DFT (LDA) gives a Mg atom occupying a Ge lattice site (4-fold site) in titanite-type CaGe2O5 (C2/c, monoclinic) (25% Mg) a calculated largest energy gap near the Fermi level of 2.204 eV and a calculated occupied-unoccupied gap of 0.000 eV.

DFT-HSE06 gives PbSnSSe (P2/m, monoclinic) a calculated largest energy gap near the Fermi level of 0.292 eV and a calculated occupied-unoccupied gap of 0.292 eV.

optB86b-vdW predicts that ordered Cs0.5Rb0.5TlI2 (P2/m, monoclinic) has a calculated largest energy gap near the Fermi level of 2.940 eV and a calculated occupied-unoccupied gap of 2.940 eV.

r2SCANh predicts that Sn substituting for Pb in LiZrRhPb (F-43m) (1 in 8) has a calculated largest energy gap near the Fermi level of 1.801 eV and a calculated occupied-unoccupied gap of 1.801 eV.

RS-DDH gives Cs substituting for K in K2MnF6 (Fm-3m) (1 in 8) a calculated largest energy gap near the Fermi level of 8.362 eV, a calculated occupied-unoccupied gap of 8.362 eV, a net spin magnetisation per cell of 12 μB and a largest local magnetic moment (spin contribution) of 2.701 μB.

Measurements on undoped BaCu2GeS4 (P3121) find a band gap of 2.47 eV (powder). DFT-HSE06 predicts that an O atom occupying a S lattice site (site 1 of 2) in BaCu2GeS4 (P3121, trigonal) (1 in 36) has a calculated largest energy gap near the Fermi level of 2.366 eV and a calculated occupied-unoccupied gap of 2.366 eV.

DFT-HSE06 predicts that MgPbSe2 (C2/m) has a calculated largest energy gap near the Fermi level of 1.220 eV and a calculated occupied-unoccupied gap of 1.220 eV.

HISS gives a sheet of HfSnPtSe6 a calculated largest energy gap near the Fermi level of 1.994 eV and a calculated occupied-unoccupied gap of 1.994 eV.

DFT-PBEsol predicts that a C atom occupying a N lattice site (site 3 of 3) in Mg2AlTaN4 (Pmn21, orthorhombic) (1 in 16) has a calculated largest energy gap near the Fermi level of 2.534 eV and a calculated occupied-unoccupied gap of 0.234 eV.

r2SCAN+D4 gives a neutral missing P atom in Al7P2As5 (Imm2, orthorhombic) (28-atom cell) a calculated largest energy gap near the Fermi level of 0.469 eV and a calculated occupied-unoccupied gap of 0.218 eV.

DFT-PBEsol gives MgCd2Se2Te (P3m1, trigonal) a calculated largest energy gap near the Fermi level of 0.400 eV and a calculated occupied-unoccupied gap of 0.400 eV.

DD-RSH-CAM gives Ti substituting for Hf in HfGaF5 (C2/c) (1 in 4) a calculated largest energy gap near the Fermi level of 5.299 eV and a calculated occupied-unoccupied gap of 5.299 eV.

DFT (LDA) predicts that TlCdCl3 (Imma) has a calculated largest energy gap near the Fermi level of 2.025 eV and a calculated occupied-unoccupied gap of 2.025 eV.

DFT-HSE06 gives InAl5P2As4 (P3m1) a calculated largest energy gap near the Fermi level of 1.353 eV and a calculated occupied-unoccupied gap of 1.353 eV.

HSE06+D3(BJ) gives C3N (Cmmm) (remark: doubtful: the k-mesh, or the interpolation on it, may be too coarse) a calculated largest energy gap near the Fermi level of 0.272 eV and a calculated occupied-unoccupied gap of 0.272 eV.

Experiment gives undoped Ba3V2O8 (R-3m) a band gap of 3.57 eV (powder, UV-vis diffuse reflectance). DFT (LDA) predicts that a Ca atom occupying a Ba lattice site (6-fold site) in Ba3V2O8 (R-3m, rhombohedral) (8.33% Ca) has a calculated largest energy gap near the Fermi level of 3.731 eV and a calculated occupied-unoccupied gap of 3.731 eV.